DFT results

PET-OMAD-S (machine-learned potential) predicts that Ca2 Ga1 In1 (Amm2, No. 38) has an atomic volume of 27.1 Å3/atom.

DFT-LDA gives Ge1 Si1 (P-6m2, No. 187) an atomic volume of 20.6 Å3/atom.

PET-MAD-S 1.6 (machine-learned potential) gives α-NaS (P-62m) (+3% uniaxial strain along [11-20]) an atomic volume of 22.6 Å3/atom. Measurements on unstrained NaS (R-3m) find a volume of 26.23 Å³/atom (diffraction).

rev-vdW-DF2 gives GePbCSn (P3m1) (at 2 GPa) an atomic volume of 22.3 Å3/atom.

SevenNet-l3i5 (machine-learned potential) predicts that Ca1 Mn2 P2 (P-3m1, No. 164) has an atomic volume of 16.9 Å3/atom.

PET-OMat-S (machine-learned potential) predicts that Co5 Re3 (Pmm2, No. 25) ((010)-plane biaxial strain: +1.2%) has an atomic volume of 12.7 Å3/atom.

rVV10 predicts that Se4 W1 Zr1 (P3m1, No. 156) has an atomic volume of 23.8 Å3/atom.

DFT (PBE) predicts that Al2 O6 Ti1 Y1 (P4/mmm, No. 123) has an atomic volume of 9.9 Å3/atom.

MACE-MPA-0 (machine-learned potential) gives Mn3BiO8 (R-3m) an atomic volume of 13.4 Å3/atom.

GFN1-xTB (tight binding) predicts that Mo4 S1 Se7 (Pm, No. 6) ((001)-plane biaxial strain: -3%) (remark: doubtful: it relaxed to a cell whose proportions differ from the given one's by over 8%) has an atomic volume of 18.9 Å3/atom.

SCAN gives Cd1 Pb1 Te2 (P4/mmm, No. 123) (under 1.5 GPa) an atomic volume of 29.9 Å3/atom.

PET-MAD-S 1.6 (machine-learned potential) predicts that Ge2 S1 Se1 (P4/nmm, No. 129) has an atomic volume of 22.4 Å3/atom.